First-principles data

- orthorhombic PSSe2Tl in Immm, using the CsPSSe2 cell parameters: PET-OMAD-S (machine-learned potential) wavenumber of the lowest-lying optical phonon at the Brillouin zone centre (negative if imaginary) -34.94 cm-1
- orthorhombic CaCs2STe in Ima2: optB88-vdW reciprocal of the direction-averaged inverse hole effective mass 1.086 m0, largest normal-mode wavenumber at the simulation cell's Brillouin-zone center 291.4 cm-1
- cubic NiTi2W in Fm-3m, +1% [001] uniaxial strain: MACE-MPA-0 (machine-learned potential) atomic volume 14.7 Å^3/atom
- In2O3 in C2/m, +1.5% uniaxial strain along [100]: r²SCAN+D4 atomic volume 12.2 Å^3/atom [measured: unstrained In2O3 (R-3c): volume 12.61 Å³/atom (diffraction)]
- hexagonal AlAsC2Mo4 in P-6m2: HISS+SOC electronic DOS in a window of about ±0.2 eV centered on the Fermi energy 0.539 states/eV per atom
- monoclinic ordered Al0.5In1.5SSe2 in Cm: DFT-HSE06 ΔHf -0.74 eV per atom
- CsAgC2 in P4/mmm: B3LYP+SOC wavenumber of the lowest-lying optical phonon at the Brillouin zone centre (negative if imaginary) 32.93 cm-1
- orthorhombic ordered Ta2.5Nb0.5S2 in Cmmm: r²SCAN+D3(BJ) atomic volume 17.2 Å^3/atom
- cubic CoInTi2 in F-43m: DFT-r2SCAN (remark: doubtful) net magnetization 0.50 Bohr magnetons per atom
- orthorhombic Al2O4Sr in Pnma: DD-r²SCANH calculated minimum direct energy gap 7.839 eV [measured: Al2O4Sr (P21): optical gap 6.5 eV (onset of fundamental absorption in VUV spectra)]
- rhombohedral As2LaTa in R-3m: rMS-RPBEl atomic volume 22.3 Å^3/atom
- orthorhombic Ge2PbSn in Pmc2_1, -0.8% (001) biaxial strain: DFT-r2SCAN longest Sn bond length in the first coordination shell 2.667 angstrom, strain perpendicular to the (001) plane 0.322 %